InAl₂AsSb₂ (space group I-4m2, No. 119) | PET-OMAD-S+D3(BJ) (machine-learned potential) | formation energy: -0.08 eV per atom
TiNb2Al (space group P4/mmm) | PET-OMAD-S (machine-learned potential) | formation energy: -0.08 eV per atom
Ti2NbVN4 (space group Cmmm) | PBEsol | formation energy: -1.54 eV per atom
InAl₂P₂As (space group P3m1, No. 156) | PET-OMat-S (machine-learned potential) | formation energy: -0.43 eV per atom
L12 Pt3Sn (space group Pm-3m) | LDA | formation energy: -0.40 eV per atom [expt.: formation enthalpy -200.8 kJ/mol, or -0.5204 eV/atom (298 K, direct calorimetry)]
Pt₂In₃ (space group P-3m1, No. 164) | PET-OMAD-S (machine-learned potential) | formation energy: -0.48 eV per atom
zinc-blende CdSe (space group F-43m, No. 216) | revTPSS | formation energy: -0.55 eV per atom [expt.: CdSe (wurtzite, P63mc): formation enthalpy -34.6 kcal/mol (298 K)]
TaPd₂ (space group Immm, No. 71) | LDA | formation energy: -0.51 eV per atom
ZrHf₂C₃ (space group P-3m1, No. 164) | r2SCAN+rVV10 (remark: doubtful: it includes the strain energy of another functional's geometry) | formation energy: -1.15 eV per atom
Li₂ZnGe (space group F-43m, No. 216) | MS2 (remark: doubtful: it includes the strain energy of another functional's geometry) | formation energy: -0.31 eV per atom
δ-HfN | PET-OMat-S (machine-learned potential) | formation energy: -1.81 eV per atom [expt.: formation enthalpy -373.6 kJ/mol (cubic, 298 K)]
W₂IrAg (space group Pmm2, No. 25) | PBE (remark: doubtful: it includes the strain energy of another functional's geometry) | formation energy: 0.27 eV per atom